First-principles data

Ni2AuCu3 (P4/mmm) was studied in EAM (force field) (remark: doubtful: it relaxed to a cell whose proportions differ from the given one's by over 8%), where its cell volume per atom equals 13 Å³/atom.
cubic HfAg3S4 (P-43m) was studied in GGA-PBEsol, where its density of states within about 0.2 eV of the Fermi energy equals 0.849 states/eV per atom, its Hill-averaged shear modulus G_H equals 10.20 GPa, its E_Hill equals 27.21 GPa, its elastic stiffness constant C11 equals 59.02 GPa, its elastic stiffness constant C12 equals 11.52 GPa and its elastic stiffness constant C44 equals 5.31 GPa.
YAl3O6 (R3) was studied in r2SCAN meta-GGA, where its softest optical mode frequency at q = 0 (negative if unstable) equals 164.9 cm-1, its one-third of the trace of the high-frequency dielectric tensor equals 3.481, its directionally averaged long-wavelength refractive index equals 1.866 and its birefringence (n_e − n_o) equals -0.039.
hexagonal BaIn2O4 (P6_322) was studied in r2SCAN meta-GGA, where its cell volume per atom equals 19 Å³/atom. Experiment gives BaIn2O4 (P21/c) a volume of 14.68 Å³/atom (diffraction).
rhombohedral Ba2CuO2F (R-3m) (-1% biaxial strain in the (0001) plane) was studied in r²SCAN+D3(BJ)-ATM (remark: without LO-TO splitting), where its maximum zone-center phonon frequency (no LO-TO splitting) equals 647 cm-1.
Within rev-vdW-DF2, HfPt3S8 (P-3m1) is found to have a heat of formation of -0.8 eV per atom.
Within PET-OMat-S (machine-learned potential), MgPdAu6 (I4/mmm) is found to have a cell volume per atom of 17 Å³/atom.
Bi2Ge2O7 (C2/m) (at 12 GPa) was studied in r2SCAN meta-GGA, where its cell volume per atom equals 12 Å³/atom.
Within PET-MAD-S 1.6 (machine-learned potential), tetragonal ZrHf3N4 (I4/mmm) is found to have an elastic stiffness constant C44 of 88.61 GPa, a Poisson's ratio (Voigt–Reuss–Hill average) of 0.259, a speed of sound (longitudinal, polycrystalline) of 5.739 km s⁻¹, an aggregate shear-wave velocity V_S of 3.274 km s⁻¹ and a Debye temperature Θ_D from the average sound velocity of 476.3 K.
tetragonal LaRhGe3 (I4mm) was studied in PET-OMAD-S (machine-learned potential), where its softest optical mode frequency at q = 0 (negative if unstable) equals 87.39 cm-1.
Na3H2At (I4/mmm) (-2% biaxial strain in the (001) plane) was studied in MS-PBEl, where its cell volume per atom equals 21 Å³/atom.
tetragonal Ba2RuZnN (P4/mmm) was studied in HSE06 hybrid DFT, where its calculated E_g equals 0.0 eV.